crystal; symmetry; case; functional; remark; highest zone-center phonon frequency [cm⁻¹]; expt.
MoIr; P4/mmm, #123; -; DFT (PBEsol); without LO-TO splitting; 171; -
Sc3PS2; Immm, #71; -; hybrid DFT (HSE06); without LO-TO splitting; 373; -
1T-niobium ditelluride; -; at 2 GPa; optB88-vdW; without LO-TO splitting; 250; NbTe2 (monoclinic distorted 1T, C2/m) at ambient pressure: highest zone-centre phonon 254.1 cm⁻¹ (Raman spectroscopy)
manganese hexafluorotitanate; R-3, #148; on the lattice of MnNiF6; DFT (PBEsol); without LO-TO splitting; 578; -
MoAg2; R-3m, #166; -; DFT (PBEsol); without LO-TO splitting; 184; -
In5GaSe3S3; P3m1, #156; -; PET-OMAD-S+D3(BJ) (machine-learned potential); without LO-TO splitting; 289; -
AlSc2In; Pmmm; on the lattice of MgSc2In; HSE12s; without LO-TO splitting; 233; -
rhombohedral perovskite LaCuO3; -; -; MACE-MPA-0 (machine-learned potential); without LO-TO splitting; 498; -
K3Ga3SeS2Te3; P1, #1; -; rVV10; without LO-TO splitting; 278; -
InAl3AsSb3; Cm; +2% biaxial strain in the (001) plane; hybrid DFT (HSE06); without LO-TO splitting; 333; -
ordered Sr0.25Ca0.75O; Pm-3m, #221; -; r2SCAN+D3(BJ)-ATM; without LO-TO splitting; 410; -
MgAg2SiSe4; I-42m, #121; -3% uniaxial strain along [001]; hybrid DFT (HSE06); without LO-TO splitting; 416; -
ordered Cd0.25Hg0.75Te; R3m, #160; at 1.5 GPa; Stillinger-Weber (force field); without LO-TO splitting; 204; -
CaTl2I4; C2/m; -2.4% uniaxial strain along [010]; DFT (PBEsol); without LO-TO splitting; 186; -
Ca2AlTaO6; Fm-3m, #225; on the lattice of Sr2AlTaO6; GAM; without LO-TO splitting; 810; -
In3AlP2Sb2; P3m1, #156; -; DFT (r2SCAN); without LO-TO splitting; 409; -
NiNb; P21/m, #11; on the lattice of NiHf; hybrid DFT (HSE06); without LO-TO splitting; 214; -
AuZn; P-6m2, #187; -; PET-OMAD-S (machine-learned potential); without LO-TO splitting; 164; -
PtRh3; Pm-3m, #221; -; DFT (PBEsol); without LO-TO splitting; 234; -
TaNi; P4/nmm, #129; -; DFT-LDA; without LO-TO splitting; 229; -
Hg3Zn3Se4Te2; Cm, #8; at 1.5 GPa; DFT (PBEsol); without LO-TO splitting; 218; -
Ni7Hg; Fm-3m, #225; -; DFT (r2SCAN); without LO-TO splitting; 299; -
TiCuAl3; P3m1, #156; -; PET-MAD-S 1.6 (machine-learned potential); without LO-TO splitting; 378; -
Zr2AuAl3; R-3m, #166; -; hybrid DFT (HSE06); without LO-TO splitting; 468; -
NaTlCdTe2; C2/m, #12; -; DFT (r2SCAN); without LO-TO splitting; 174; -
BiGa3Se6; Pm, #6; -; rVV10; without LO-TO splitting; 271; -
BiMoN3; Pmc21, #26; -; DFT (PBEsol); without LO-TO splitting; 899; -
Ga2AlNP2; I-4m2, #119; -; PET-OMAD-S+D3(BJ) (machine-learned potential); without LO-TO splitting; 522; -
CuPt-ordered InSb0.5As0.5; -; -; DFT (PBEsol); without LO-TO splitting; 203; -
Be2PdO4; Cmmm, #65; -; DFT (PBEsol); without LO-TO splitting; 732; -
Cu2SnBr6; R-3, #148; at 4 GPa; HSE06+D3; without LO-TO splitting; 227; -
rock-salt indium phosphide; -; -1% biaxial strain in the (110) plane; DFT (r2SCAN); without LO-TO splitting; 181; unstrained InP (zinc blende, F-43m): highest zone-centre phonon 302 cm⁻¹ (confocal micro-Raman)